In experiments on unstrained Lu (P63/mmc), the volume is 29.50 Å³/atom (diffraction). Within HSE12, hexagonal lutetium [P63/mmc] (+3% biaxial strain in the (11-20) plane) is found to have a volume of 32.1 Å³ per atom.